DFT results

In experiments on unstrained Hf3S5Se (alloy, P-3m1), the band gap is 1.73 eV (300 K, optical absorption edge). When Hf3S5Se in Cm (+2.25% shear strain between [010] and [100]) is calculated with HLE17, the calculated electronic band gap is 1.3 eV.